Calculated properties

According to PBE+D3(BJ), LiInPBr (R3m, no. 160) has a volume per atom of 22.7 Å³/atom.

At the SevenNet-0 (machine-learned potential) level, YInAl2O6 (R32, no. 155) shows a volume per atom of 10.4 Å³/atom.

According to PET-MAD-S 1.6 (machine-learned potential), Ba2ZrTiO6 (P4/mmm, no. 123) ((110) in-plane biaxial strain of -2%) has a volume per atom of 13.4 Å³/atom.

At the MACE-MPA-0 (machine-learned potential) level, CuGaO2 (R3m, no. 160) ((0001) in-plane biaxial strain of -1.5%) shows a volume per atom of 12.5 Å³/atom. Experimentally, unstrained CuGaO2 (R-3m) has a volume of 11.32 Å³/atom (diffraction).

At the MACE-MPA-0 (machine-learned potential) level, RuNiGe2 (P2_1, no. 4) (12 GPa) shows a volume per atom of 12.8 Å³/atom.

According to PBEsol, anatase-type ZrO2 (I4_1/amd, no. 141) has a volume per atom of 14.2 Å³/atom. In experiments on ZrO2 (P21/c), the volume is 11.70 Å³/atom (diffraction).

According to SevenNet-l3i5 (machine-learned potential), Hf2ZrO6 (I4/mmm, no. 139) (12 GPa) has a volume per atom of 10.6 Å³/atom.

At the r2SCAN level, SrI2 (Fm-3m, no. 225) ((001) in-plane biaxial strain of +1.5%) shows a volume per atom of 44.5 Å³/atom. In experiments on unstrained SrI2 (Pbca), the volume is 41.45 Å³/atom (diffraction).

According to MACE-MPA-0 (machine-learned potential), HfNbO4 (R-3m, no. 166) has a volume per atom of 10.8 Å³/atom.

At the PBEsol level, WMoB4 (R-3m) (-0.75% biaxial strain in the (10-10) plane) shows a volume per atom of 8.9 Å³/atom.

According to LDA, AuScPb2 (Fm-3m) has a volume per atom of 22.4 Å³/atom.

According to LDA, BiAuNAs (R3m, no. 160) (3 GPa) has a volume per atom of 20.5 Å³/atom.

According to GFN1-xTB (tight binding), Ga3AlO6 (Cm) (-3.6% uniaxial strain along [010]) has a volume per atom of 11.0 Å³/atom.

At the PBE level, ZrOS (F-43m) shows a volume per atom of 16.0 Å³/atom. Experimentally, ZrOS (P213) has a volume of 15.40 Å³/atom (diffraction).

According to GFN1-xTB (tight binding), Ga5AlN6 (Cm, no. 8) ((100) in-plane biaxial strain of +3%) has a volume per atom of 13.4 Å³/atom.

According to SevenNet-0+D3(BJ) (machine-learned potential), LaZnNO (P4/nmm, no. 129) has a volume per atom of 14.4 Å³/atom.

At the MACE-MPA-0 (machine-learned potential) level, TiV2RuO6 (R3, no. 146) ((0001) in-plane biaxial strain of +1%) shows a volume per atom of 10.7 Å³/atom.

At the r2SCAN+D3(BJ) level, WReTe4 (Cm, no. 8) (3 GPa) shows a volume per atom of 24.2 Å³/atom.

According to rigid-ion Morse (force field), ilmenite-type ZnSiO3 (R-3, no. 148) has a volume per atom of 9.1 Å³/atom. Experimentally, ZnSiO3 (C2/c) has a volume of 11.05 Å³/atom (diffraction).

At the PET-MAD-S 1.6 (machine-learned potential) level, Al2Cu (P-3m1) (+1% uniaxial strain along [1-100]) shows a volume per atom of 14.3 Å³/atom. Experimentally, unstrained Al2Cu (I4/mcm) has a volume of 14.96 Å³/atom (diffraction).

At the PBE+U level, Li4BiCo3O8 (C2/m, no. 12) shows a volume per atom of 10.0 Å³/atom.

At the r2SCAN+D3(BJ) level, GeHg2SnO5 (P3m1, no. 156) shows a volume per atom of 14.5 Å³/atom.

At the PET-OMat-S (machine-learned potential) level, K2TaNbO6 (P4/mmm, no. 123) ((001) in-plane biaxial strain of +2%) shows a volume per atom of 13.6 Å³/atom.

According to LDA, CrS3 (Ama2, no. 40) has a volume per atom of 20.8 Å³/atom.

At the PBE+D3(BJ) level, cubic CsPbF3 (Pm-3m, no. 221) ((001) in-plane biaxial strain of -1.5%) shows a volume per atom of 22.4 Å³/atom. In experiments on unstrained CsPbF3 (Pm-3m), the volume is 22.12 Å³/atom (diffraction).

At the PBEsol level, Au3CuSn4 (P2/m) (-1.5% uniaxial strain along [001]) shows a volume per atom of 21.4 Å³/atom.

At the PBEsol level, LiAg2F6 (P321) shows a volume per atom of 13.2 Å³/atom.

At the PBEsol level, AlAgSTe (Pmm2, no. 25) shows a volume per atom of 23.6 Å³/atom.

According to SevenNet-l3i5 (machine-learned potential), Ta5Al2C3 (R-3m, no. 166) (4 GPa) has a volume per atom of 13.6 Å³/atom.

At the rigid-ion Morse (force field) level, ordered Mg0.5Zn0.5O (Cm, no. 8) ((010) in-plane biaxial strain of -1%) shows a volume per atom of 11.8 Å³/atom.

According to MACE-MPA-0 (machine-learned potential), InGaO3 (C2/m, no. 12) has a volume per atom of 12.0 Å³/atom. Experiment gives InGaO3 (P63/mmc) a volume of 11.42 Å³/atom (diffraction).

At the PBE+rVV10L level, SnPtTe4 (P3m1, no. 156) shows a volume per atom of 28.6 Å³/atom.